Computed values

At the PBE level, corundum (Al₂O₃) (-2.4% (0001) biaxial strain) shows a calculated energy gap of 6.28 eV. In experiments on unstrained Al2O3 (α, R-3c), the band gap is 8.7 eV (single crystal). According to GW (G0W0 from PBE), TlInS2-II (R-3m) has a calculated energy gap of 1.00 eV. Experiment gives TlInS2 (layered, C2/c) a band gap of 2.28 eV (fundamental absorption edge). At the PBEsol level, CdZnS2 (P3m1) (+1.5% biaxial strain in the (11-20) plane) shows a calculated energy gap of 1.14 eV. At the LDA level, B₆N₃AsP₂ (Cm) shows a calculated energy gap of 0.00 eV. At the WC level, Ti2NbTaSi4 (Pmmm) (-0.8% biaxial strain in the (010) plane) shows a calculated energy gap of 0.00 eV. At the HSE06@PBE level, RbLiTa₂O₆ (R3m) shows a calculated energy gap of 4.47 eV. According to PBEsol, In₃AlAs₄ (Pmm2) (remark: doubtful: so small a gap may close between the k-points) has a calculated energy gap of 0.09 eV. At the PBE level, InSi2TaO8 (I-4m2) (on the lattice of BiSi2TaO8) shows a calculated energy gap of 3.14 eV. According to r²SCAN+D3(BJ), WHfS₂Se₂ (P3m1) (in the WMoS₂Se₂ lattice) has a calculated energy gap of 0.00 eV. At the GFN1-xTB (tight binding) level, Si5Ge4Sn (R3m) (+0.8% biaxial strain in the (0001) plane) shows a calculated energy gap of 0.00 eV. At the BLYP level, Co2Ni2SiGe (Pm) shows a calculated energy gap of 0.00 eV. According to r2SCAN, WO₃ (Pm-3m) (-1% (001) biaxial strain) has a calculated energy gap of 0.92 eV. Experiment gives unstrained WO3 (P21/c) a band gap of 2.7 eV (indirect). According to PBEsol, NaScN₂I₂ (P4/mbm) has a calculated energy gap of 0.00 eV. According to GW (G0W0 from PBE), monoclinic NaOH (uniaxial [010] strain of +3%) has a calculated energy gap of 5.83 eV. At the PBEsol level, an atomically thin sheet of TiSe₂ (biaxial in-plane strain ε = +2%) shows a calculated energy gap of 0.00 eV. According to WC, RuMo₂Si₆ (P-3m1) (pressure: 3 GPa) has a calculated energy gap of 0.00 eV.